DFT results

- tetragonal SnRuSr<sub>2</sub>O<sub>6</sub> (I4/m), -1% biaxial strain in the (100) plane: DFT-PBE (remark: not the ground state) volume 13.1 Å^3/atom
- orthorhombic SiGeO<sub>4</sub> (Cmmm): PET-MAD-S 1.6+D3(BJ) (machine-learned potential) volume 8.5 Å^3/atom
- monoclinic NiPtV (C2/c), -1.2% biaxial strain in the (001) plane: SevenNet-0 (machine-learned potential) volume 12.8 Å^3/atom
- tetragonal CrN (I4/mmm), at 2.5 GPa: DFT-PBE volume 8.8 Å^3/atom; vs experimental value: CrN (Fm-3m) at ambient pressure: volume = 8.92 Å³/atom (diffraction)
- hexagonal BiGaCu<sub>6</sub> (P-6m2), +1% biaxial strain in the (0001) plane: DFT-PBE volume 14.8 Å^3/atom
- hexagonal In<sub>3</sub>Cu<sub>5</sub> (P-6m2): DFT-PBEsol volume 15.7 Å^3/atom
- trigonal MoWNb (P3m1), at 2 GPa: DFT (r2SCAN) volume 16.3 Å^3/atom
- orthorhombic Al<sub>3</sub>PAs<sub>2</sub> (Imm2), -1% uniaxial strain along [100]: DFT-PBE volume 22.5 Å^3/atom